AlCo<sub>4</sub>Ti<sub>5</sub> (space group P4/mmm); DFT-LDA (remark: doubtful: it relaxed to a cell whose proportions differ from the given one's by over 8%); formation energy: -0.43 eV/atom
Al<sub>8</sub>Ir (space group I4/mmm), (110) in-plane biaxial strain of -1.5%; r2SCAN meta-GGA; lattice constant a: 8.344 Å; lattice constant c: 3.861 Å; density: 5.044 g/cm³; mean distance to the nearest neighbour: 2.697 Å; shortest distance from Al to its first shell of neighbours: 2.684 Å; longest distance from Al to its first shell of neighbours: 2.893 Å
LiPdSr<sub>2</sub> (space group P4/mmm); SCAN; volume: 30.7 Å³/atom
Mo2S2SeTe, sheet, +2.4% biaxial strain in its plane; HSE06 hybrid DFT (remark: doubtful); ionization potential: 6.09 eV
NO<sub>2</sub>SrTa (space group Pmc2<sub>1</sub>), -1% uniaxial strain parallel to [010]; DFT (PBEsol); median energy of the optical transitions: 5.596 eV; energy relative to the unstrained cell: 1.089 meV/atom; uniaxial stress, positive in tension: -2.483 GPa
Sc4PtAuAg6 (space group I4mm); r²SCAN+rVV10+SOC; formation energy: -0.51 eV/atom
BiGaIn<sub>3</sub>P<sub>3</sub> (space group Cm); PET-OMAD-S (machine-learned potential); shear modulus (Hill average): 22.58 GPa; Young's modulus (Hill average): 59.59 GPa; Poisson's ratio (Hill average): 0.319; longitudinal speed of sound in a polycrystal: 3.894 km/s; transverse speed of sound in a polycrystal: 2.006 km/s; elastic Debye temperature: 224.3 K
NiHgC6N6 (space group Fm-3m); SG4; lowest optical phonon at the zone centre (negative if imaginary): 33.04 cm⁻¹; mean electronic relative permittivity: 2.685; long-wavelength refractive index (mean over directions): 1.639; birefringence (extraordinary less ordinary index): 0.000
C<sub>2</sub>H<sub>2</sub>N<sub>2</sub>O (space group Pnma), at 3 GPa; PBEsol+D4; volume: 9.2 Å³/atom
LaTeO (space group Cmce), +1.5% biaxial strain in the (001) plane; DFT (PBEsol); volume: 23.3 Å³/atom
lithiotantite (LiO<sub>8</sub>Ta<sub>3</sub>); MACE-MPA-0 (machine-learned potential); bulk modulus: 98 GPa
CaFeO<sub>6</sub>Sb<sub>2</sub> (space group R3), lattice parameters set to CaFeBi<sub>2</sub>O<sub>6</sub> values; HSE06 hybrid DFT; magnetic moment: 0.40 μB/atom
RbAuC2 (space group P4/mmm); DFT-LDA; shear modulus (Hill average): 19.13 GPa; Young's modulus (Hill average): 49.89 GPa; elastic constant C11: 29.66 GPa; elastic constant C12: 20.10 GPa; elastic constant C13: 0.98 GPa
Au<sub>2</sub>Lu (space group Cmmm), lattice parameters set to UAu<sub>2</sub> values; HSE06 hybrid DFT; density of states within about 0.4 eV of the Fermi level: 0.512 states/eV per atom
InMgSbSn (space group P4mm), +1.5% strain along the [001] axis, no transverse cell relaxation; HSE06 hybrid DFT; theoretical band gap: 0.00 eV
wurtzite GaP, [1-100], [11-20] shear strain component = +2.25%; HSE06 hybrid DFT; theoretical band gap: 2.00 eV [experiment: GaP (P63mc): band gap 2.19 eV (nanostructure, film, 10 K, photoluminescence excitation)]
Al<sub>4</sub>BaCaSe<sub>4</sub>Te<sub>4</sub> (space group C222); DFT (PBEsol); formation energy: -0.99 eV/atom
Cu2ZnGeSTe3 (space group Amm2), at 3 GPa; r2SCAN meta-GGA; volume: 23.8 Å³/atom
Al<sub>2</sub>BrClTe<sub>2</sub> (space group Cm); rVV10; lowest optical phonon at the zone centre (negative if imaginary): 34.94 cm⁻¹
RuSiTi (space group Pnma), (001) in-plane biaxial strain of -4.5%; DFT (PBEsol); volume: 13.6 Å³/atom [experiment: unstrained RuSiTi (Ima2): volume 14.16 Å³/atom (diffraction)]
FeSnPb (space group Ima2), spins alternating (001) planes; HISS; density of states within about 0.4 eV of the Fermi level: 0.353 states/eV per atom; largest spin moment on one atom: 3.110 μB; energy relative to the ferromagnetic start: 6.69 meV per Fe atom
MgO<sub>6</sub>Sn<sub>2</sub>Zn<sub>3</sub> (space group P4mm); DFT-LDA; formation energy: -1.65 eV/atom
InSO3H (space group P-1); r2SCAN meta-GGA; electron effective mass: 0.77 m_e
Mo2PtSe6 (space group C2/m); rev-vdW-DF2; formation energy: -0.47 eV/atom